First-principles data

[MACE-MPA-0 (machine-learned potential)] bct Sn (space group I4/mmm, no. 139), optimized from an Immm cell: atomic volume = 27.4 Å^3/atom; vs expt.: volume 29.51 Å³/atom (diffraction)
[PBE] CaSnNP (space group R3m, no. 160): atomic volume = 18.0 Å^3/atom
[PET-MAD-S 1.6 (machine-learned potential)] YPt2InAs (space group P4/nmm, no. 129): atomic volume = 20.8 Å^3/atom
[PBE] TiIrO4 (space group Pmmm, no. 47), under uniaxial strain of +2% in the [010] direction: atomic volume = 11.0 Å^3/atom
[CHGNet 0.3.0 (machine-learned potential)] Hf3WO8 (space group Pmmm, no. 47): atomic volume = 11.0 Å^3/atom
[PBEsol] ordered SnS1.5Se0.5 (space group Ima2, no. 46), under biaxial strain of -1% in the (001) plane: atomic volume = 23.6 Å^3/atom
[PBE+U] MnVP2O8 (space group P21/m): atomic volume = 12.5 Å^3/atom
[LDA] Rb2CsScF6 (space group I4/m), -2.4% biaxial strain in the (110) plane: atomic volume = 18.2 Å^3/atom
[PBEsol] ordered In0.5Ga0.5Sb (space group Cm, no. 8), Cm chemical order, 54% hetero-pairs: atomic volume = 31.6 Å^3/atom
[PET-OMat-S (machine-learned potential)] ordered Mg0.75Zn0.25O (space group Cmmm, no. 65), under uniaxial strain of -1.6% in the [010] direction: atomic volume = 9.7 Å^3/atom
[MACE-MPA-0 (machine-learned potential)] InGaS3 (space group R3c, no. 161): atomic volume = 20.8 Å^3/atom
[LDA] Bi2Te3-type In2Te3 (space group R-3m): atomic volume = 29.3 Å^3/atom; vs expt.: In2Te3 (F-43m): volume 35.18 Å³/atom (diffraction)
[PBE] MgSnSTe (space group P4/mmm), at 1.5 GPa: atomic volume = 25.4 Å^3/atom
[optB88-vdW] Bi3Sb (space group Cm, no. 8), under uniaxial strain of +2.25% in the [100] direction: atomic volume = 37.6 Å^3/atom
[r²SCAN] Ga2NP (space group P3m1, no. 156): atomic volume = 15.6 Å^3/atom
[PBE] ordered Cs0.5K0.5Cl0.5I0.5 (space group R3m, no. 160): atomic volume = 45.1 Å^3/atom
[PBEsol] PdIrSi (space group Amm2, no. 38): atomic volume = 13.9 Å^3/atom
[revPBE] trigonal Mg3As2: atomic volume = 22.2 Å^3/atom; vs expt.: Mg3As2 (Pn-3m): volume 22.70 Å³/atom (diffraction)
[PBE] NbSi7C8 (space group P3m1, no. 156): atomic volume = 11.0 Å^3/atom
[PBEsol] CaZn3O4 (space group R3m, no. 160), under uniaxial strain of -2.4% in the [11-20] direction: atomic volume = 12.8 Å^3/atom
[GFN1-xTB (tight binding)] ordered In0.5Ga1.5O3 (space group R3, no. 146), under biaxial strain of +1.5% in the (0001) plane: atomic volume = 11.3 Å^3/atom
[r²SCAN] ordered Hf0.5Zr0.25Ti0.25O2 (space group C222, no. 21): atomic volume = 13.4 Å^3/atom
[rev-vdW-DF2] Ge2As2Te5 (space group P-3m1), -1.5% uniaxial strain along [11-20]: atomic volume = 27.5 Å^3/atom
[MACE-MPA-0 (machine-learned potential)] Fe3GeS4O (space group P-6m2, no. 187), under biaxial strain of +1.2% in the (0001) plane: atomic volume = 18.1 Å^3/atom